Computed values

We ran PET-MAD-S 1.6 (machine-learned potential) on W$_5$Se$_8$ (tungsten selenide) (C2/m, #12) and found that its bulk modulus is 93 GPa.
When sudovikovite (PtSe$_2$) (under biaxial strain of +2.25% in the (0001) plane, other dimensions fixed) is calculated with r2SCAN+D3(BJ), the density of states within about 0.2 eV of the Fermi level is 0.150 states/eV per atom, the mean Fermi velocity is 3.390 10⁵ m/s, the energy relative to the unstrained cell is 15.05 meV/atom and the mean in-plane stress, positive in tension is 4.969 GPa.
We ran PBEsol on CoNiPt$_2$ intermetallic (P-6m2, #187) (at the lattice parameters of CoNiCu$_2$) and found that its mean distance to the nearest neighbour is 2.463 Å and its mean distance from the Pt site to its 12 nearest neighbours is 2.485 Å.
When Be$_7$CdS$_5$Se$_3$ (P3m1, #156) is calculated with r2SCAN+rVV10, the electron effective mass is 0.53 m_e.
We ran r²SCAN on ScAu$_2$O$_4$ (scandium gold oxide) (I4$_1$/a, #88) and found that its volume is 11.9 Å³/atom.
When CdHg$_4$Se$_5$ (cadmium mercury selenide) (I-4, #82) ((001) biaxial strain, ε = -4.5%) is calculated with PBEsol, the computed band gap is 0.00 eV.
We ran rVV10 on C6H4BCl3N2S (C2/m) and found that its volume is 13.8 Å³/atom.
We ran rVV10 on C$_9$H$_{11}$ClN$_2$O (P-1, #2) (pressure: 2 GPa) and found that its computed smallest direct gap is 2.502 eV.
We ran r²SCAN on Mo$_2$Al$_3$ intermetallic (I4/mmm, #139) ((001) biaxial strain, ε = +2.4%) and found that its lattice constant a is 3.407 Å, its lattice constant c is 13.55 Å, its density is 5.763 g/cm³, its mean distance to the nearest neighbour is 2.596 Å, its shortest distance from Al to its first shell of neighbours is 2.660 Å and its longest distance from Al to its first shell of neighbours is 2.865 Å.
We ran PBEsol on Cs$_2$SiF$_6$ (Fm-3m, #225) (under biaxial strain of +2% in the (111) plane, other dimensions fixed) and found that its energy relative to the unstrained cell is 1.885 meV/atom and its mean in-plane stress, positive in tension is 0.727 GPa.
When NiSeS (P2$_1$3, #198) is calculated with LDA, the formation energy is -0.40 eV/atom.
When HfSeTe (I2$_1$2$_1$2$_1$, #24) is calculated with r²SCAN, the onset of strong absorption (10 per μm) is 2.180 eV, the reflectance at 589 nm is 27.89 %, the refractive index at 589 nm is 3.187, the extinction coefficient at 589 nm is 0.381, the refractive index at 193 nm is 1.531 and the extinction coefficient at 193 nm is 1.235.
We ran PET-MAD-S 1.6 (machine-learned potential) on LaAg2AlPb (P4/mmm) and found that its volume is 23.5 Å³/atom.
When Ti$_3$HfSi$_2$C$_6$ (P3m1, #156) is calculated with MACE-MPA-0 (machine-learned potential) (remark: without LO-TO splitting), the highest zone-center phonon is 680 cm-1.
We ran r²SCAN on zircon-type YbAsO$_4$ (+3% [001] uniaxial strain) and found that its electron effective mass is 0.43 m_e.
When C$_{20}$H$_{10}$N$_4$O$_2$ (P-1, #2) is calculated with r2SCAN+D3(BJ), the longest distance from H to its first shell of neighbours is 1.084 Å.
When ZrIrSi (zirconium iridium silicide) (P-62m, #189) is calculated with PBEsol, the volume is 16.3 Å³/atom.
When HfIrIn$_5$ intermetallic (P4/mmm, #123) is calculated with r²SCAN, the bulk modulus is 98 GPa.
When Sc2CrMnCSi2 (Cm) (Cm order with 33% unlike pairs) is calculated with r²SCAN (remark: doubtful), the density of states within about 0.4 eV of the Fermi level is 0.471 states/eV per atom, the spin polarisation near the Fermi level is 6.91 %, the largest spin moment on one atom is 2.008 μB and the energy relative to the Cm order with 100% unlike pairs is 12.56 meV/atom.
We ran r²SCAN on Ca$_3$SrPo$_4$ (Pm-3m, #221) and found that its electron effective mass is 0.36 m_e.
We ran PBEsol on Ag$_4$Co$_3$IrTe$_8$ (silver cobalt iridium telluride) (R-3m, #166) (under biaxial strain of -3% in the (0001) plane, other dimensions fixed) and found that its density of states within about 0.4 eV of the Fermi level is 0.475 states/eV per atom, its energy relative to the unstrained cell is 18.91 meV/atom and its mean in-plane stress, positive in tension is -4.119 GPa.
We ran SCAN on BaRuO$_4$ (barium ruthenium oxide) (I4$_1$/amd, #141) (at the lattice parameters of CaRuO$_4$) and found that its magnetic moment is 0.16 μB/atom.
When ZrAg$_3$KSe$_2$S$_2$ (Cmm2, #35) ((001) biaxial strain, ε = +3%) is calculated with PBEsol, the computed smallest direct gap is 1.653 eV.
We ran PBEsol on Ba$_3$Ni$_2$O$_6$ (barium nickel oxide) (I4/mmm, #139) ((100) biaxial strain, ε = -2.4%) (remark: doubtful) and found that its volume is 14.3 Å³/atom.
We ran r²SCAN on SrMg2Ir4Si4 (I-42m) (-3% uniaxial strain along [100]) and found that its lattice constant c is 8.147 Å, its density is 8.703 g/cm³, its mean distance to the nearest neighbour is 2.453 Å, its shortest distance from Si to its first shell of neighbours is 2.278 Å, its longest distance from Si to its first shell of neighbours is 2.453 Å and its mean transverse strain is 0.787 %.
When LuAlH$_6$ (lutetium aluminum hydride) (R-3m, #166) (pressure: 8 GPa) is calculated with r2SCAN+D4 (remark: doubtful), the electron effective mass is 0.32 m_e.
When Ba$_3$Mg$_4$Zn$_2$Sb$_6$ (barium magnesium zinc antimonide) (P31m, #157) (-1.6% [11-20] uniaxial strain) is calculated with HSE06, the computed band gap is 1.03 eV.
When hexagonal β-CuCNS is calculated with r2SCAN0, the computed band gap is 3.93 eV. As measured, it has a band gap of 3.6 eV.
When pseudobrookite-type Ti$_2$MgO$_5$ (shear strain of +5.4% between the [010] and [100] directions) is calculated with revTPSS, the computed band gap is 2.89 eV. Experimentally, unstrained Ti2MgO5 (Cmcm) has a band gap of 3.6 eV (298 K).
When GaSeS (P1, #1) is calculated with PBEsol, the lattice constant a is 3.750 Å, the lattice constant b is 5.753 Å, the lattice constant c is 6.844 Å, the density is 4.386 g/cm³ and the mean distance to the nearest neighbour is 2.305 Å.
We ran r²SCAN on Nb$_6$Cr intermetallic (C2/m, #12) (under biaxial strain of +3% in the (010) plane, other dimensions fixed) and found that its computed band gap is 0.00 eV.
We ran r²SCAN on Pd$_5$PbAs (palladium lead arsenide) (P4/mmm, #123) (under biaxial strain of -2.4% in the (001) plane, other dimensions fixed) and found that its reflectance at 589 nm is 64.16 %, its refractive index at 589 nm is 3.131, its extinction coefficient at 589 nm is 4.228, its refractive index at 193 nm is 1.609 and its extinction coefficient at 193 nm is 1.710.